DFT results

r2SCAN, at 300 K with vibrations run on epsilon-Cu3Sn (Pmmn) finished: phonon-corrected volume V at 300 K from the r2SCAN meta-GGA = 14.29 Å^3/atom [experimental value: volume = 14.05 Å³/atom (diffraction)]
a photodiode's simulation (drift-diffusion, with HSE06's gap and AMSET on r2SCAN's bands) run on zirconium(IV) molybdate (P-31c), wavelength: 213, thickness: 1000, diameter: 30, bias: 2, gap: HSE06, bands: semilocal finished: photodiode cut-off frequency = 5.23 GHz, quantum efficiency at a wavelength of 213 nm = 100 %, product of 3 dB bandwidth and QE = 5.23 GHz, photocurrent density at saturation = 713.5 A/cm²
vdW-DF-cx run on K2PdPoSe (Imm2) (remark: without spin-orbit coupling) finished: calculated VBM–CBM gap = 0.35 eV
DFT-r2SCAN run on Rh3Ir5Sb8Se6S2 (R3) finished: calculated minimum vertical gap between the valence and conduction bands = 1.39 eV
DFT-r2SCAN run on MgPTe3 (R-3) finished: formation enthalpy = -0.39 eV atom⁻¹
r2SCAN+U run on Ca2Fe3Sb(PO4)6 (R3) finished: formation enthalpy = -2.44 eV atom⁻¹
DFT-r2SCAN run on alpha-ZrSi (Pnma), (110) surface finished: specific surface energy = 1.84 J m-2
DFT-r2SCAN run on Re6OsIr (P-3m1), (10-10) surface finished: specific surface energy = 3.08 J m-2
DFT-r2SCAN run on GeSb4Te6I2 (C2221) finished: net magnetization = 0.00 Bohr magnetons per atom
DFT-r2SCAN run on Ti8N7 (P4332) finished: density ρ = 5.27 g/cm3, energy above the convex hull of competing phases = 4 meV per atom, cohesion energy = 6.60 eV atom⁻¹, N(E_F) = 0.44 per eV per atom
r2SCANh, of the electrons alone, at long wavelengths run on NaLaHg2Ti4O12 (Imm2) finished: n_max − n_min = 0.053, index of refraction = 2.415
DFT-r2SCAN run on Zn3Be2S5(010) surface (Cm) finished: E_vac − E_VBM = 6.44 eV
DFT-r2SCAN run on MgTiRuSn (F-43m) finished: density ρ = 7.36 g/cm3, cohesion energy = 4.33 eV atom⁻¹
revTPSS run on Re3H (R-3c) finished: net magnetization = 0.00 Bohr magnetons per atom
perturbation theory (r2SCAN) run on MgHgZn2Se4 (I-42m) finished: AMSET input high-frequency relative permittivity = 6.5
r2SCAN+rVV10 run on MgSb2S4 (R-3m) (remark: without LO-TO splitting) finished: maximum zone-center phonon frequency (no LO-TO splitting) = 310 cm^-1
Boltzmann equation in PET-MAD, on a structure that the potential relaxed and DFT didn't run on Y3Mg2In11Sn2N18 (P3), temperature: 300, grain: 50 finished: direction-averaged lattice thermal conductivity at 300 K from the phonon BTE with a machine-learning interatomic potential = 16.72 W/mK, largest principal value of the lattice thermal conductivity tensor at 300 K (machine learning interatomic potential, phonon BTE) = 17.03 W/mK, min. principal κ_L (300 K, BTE, MLIP) = 16.09 W/mK, κ_ph anisotropy ratio (max/min, 300 K, MLFF + BTE) = 1.06, average isotopically pure lattice thermal conductivity at 300 K (BTE, machine-learning potential) = 16.88 W/mK, MLIP-BTE average phonon linewidth normalized by frequency at 300 K = 0.60 %
r2SCAN+DMFT at 600 K with no U on the anions, paramagnetic, with an assumed rate for phonons run on cubic perovskite barium ruthenium trioxide (Pm-3m), double counting: following, bands: r2scan, kelvin: 600 (remark: with mostly assumed scattering) finished: ρ (paramagnetic, DMFT, T = 600 K) = 61 μΩ·cm, paramagnetic DMFT Seebeck coefficient at 600 K = 33 μV/K
DFT-r2SCAN run on Mo2Tc5Ge2 (P3m1) finished: density ρ = 10.60 g/cm3, cohesion energy = 5.66 eV atom⁻¹, N(E_F) = 0.693 per eV per atom
DFT-r2SCAN run on YSiS (P31m) finished: density ρ = 3.69 g/cm3, energy above the convex hull of competing phases = 73 meV per atom, cohesion energy = 5.40 eV atom⁻¹, N(E_F) = 0.23 per eV per atom
DFT-r2SCAN run on NaLuO2 (R-3m), gap: HSE06, wavelength: 589, thickness: 500 finished: calculated Kane energy parameter of the lowest vertical band-to-band transition = 4.16 eV
DFT-HSE06 run on tellurium(II) oxide (P42/mmc) finished: calculated VBM–CBM gap = 0.00 eV
DFT-r2SCAN run on TiPt7BeSi(118) surface (I4mm) finished: specific surface energy = 1.93 J m-2
r2SCAN+rVV10 run on As2SeS2 (C2/c) finished: net magnetization = 0.00 Bohr magnetons per atom
DFT-HSE06 run on NF3 (P213) finished: calculated VBM–CBM gap = 9.31 eV
DFT-r2SCAN run on MgHfH4 (R-3m) finished: energy above the convex hull of competing phases = 22 meV per atom
DFT-r2SCAN run on GdAu3O6 (P-3m1) finished: density ρ = 9.72 g/cm3, energy above the convex hull of competing phases = 9 meV per atom, cohesion energy = 4.24 eV atom⁻¹
DFT-PBEsol run on Ni3Hf7S14 (P-3) finished: formation enthalpy = -1.41 eV atom⁻¹
DFT-r2SCAN run on vanadium mononitride (R3m) finished: density ρ = 6.30 g/cm3, energy above the convex hull of competing phases = 35 meV per atom, cohesion energy = 6.04 eV atom⁻¹, N(E_F) = 0.11 per eV per atom [experimental value: VN (face-centred cubic, Fm-3m): density = 6.13 g/cm³; VN (rock-salt, Fm-3m): cohesive energy = 6.25 eV per atom]
r2SCAN, on the structure from HSEsol run on BaYSbS4 (Pnma) finished: ε_∞ (r2SCAN) = 7.28
DFT-r2SCAN run on Zn3InO4 (I-42m) finished: volume per atom = 13.1 Å^3/atom
DFT-r2SCAN run on Tc5Si3(11-22) surface (P63/mcm) finished: vacuum work function = 4.60 eV